Simulation summary

When LaOS (Cmce) is measured, the band gap is 2.56 eV (powder, diffuse reflectance). We ran DFT-HSE06 on LaOS (space group Cmce) and found that its computed E_gap is 2.5 eV.